DFT results

* SnGe2Si3N8 (space group C2), +1% biaxial strain in the (001) plane: PBEsol a-axis lattice constant 9.575 Å, b 6.868 Å, cell parameter along the c axis 6.661 Å, mass per unit volume 4.895 g/cm³, mean nearest-neighbour distance 1.779 Å, shortest bond length from Sn to its first coordination sphere 1.991 Å
* orthorhombic AlB₇N₈ (space group Pmm2), at a pressure of 1 GPa: PBE+D3(BJ) a-axis lattice constant 2.573 Å, b 12.93 Å, cell parameter along the c axis 4.525 Å, mass per unit volume 2.368 g/cm³, mean nearest-neighbour distance 1.475 Å, shortest bond length from B to its first coordination sphere 1.330 Å
* 2H-WSe₂: rVV10 a-axis lattice constant 3.345 Å, cell parameter along the c axis 13.11 Å, mass per unit volume 8.940 g/cm³, mean nearest-neighbour distance 2.568 Å; vs expt.: a = 3.282, c = 12.937 Å (2H), density = 9.4 g/cm³ (2H)
* Bi2TeSe (space group P3m1), +1% uniaxial strain along [11-20]: PBE+D3(BJ) a-axis lattice constant 4.323 Å, cell parameter along the c axis 23.03 Å, mass per unit volume 8.297 g/cm³, mean nearest-neighbour distance 3.014 Å, shortest bond length from Bi to its first coordination sphere 2.894 Å, longest Bi–neighbour distance in the first coordination sphere 3.367 Å
* hexagonal Ni₃VTmB (space group P6/mmm): PBE a-axis lattice constant 5.003 Å, cell parameter along the c axis 7.034 Å
* CdPbSe2 (space group P4/mmm), at 4 GPa: PBE a-axis lattice constant 4.150 Å, cell parameter along the c axis 5.851 Å, mass per unit volume 7.869 g/cm³, mean nearest-neighbour distance 2.925 Å, mean distance between the selenium site and the 6 closest atoms 2.932 Å
* Eu2Zn2P3 (space group C2/m): PBE+U a-axis lattice constant 15.72 Å, b 4.145 Å, cell parameter along the c axis 11.59 Å, ∠(a, c) of the conventional cell 126.7 °; vs expt.: a = 15.653, b = 4.127, c = 11.552 Å (single crystal, 200 K, single-crystal X-ray diffraction, on the paper's own axes)
* trigonal GaCuO₂ (space group P3m1), biaxially strained by +0.5% in the (0001) plane: PBE+D3(BJ) a-axis lattice constant 3.228 Å, cell parameter along the c axis 15.59 Å, mass per unit volume 5.851 g/cm³, mean nearest-neighbour distance 1.928 Å, shortest bond length from Cu to its first coordination sphere 1.864 Å, longest Cu–neighbour distance in the first coordination sphere 2.133 Å; vs expt.: unstrained GaCuO2 (R-3m): density = 6.034 g/cm³ (X-ray)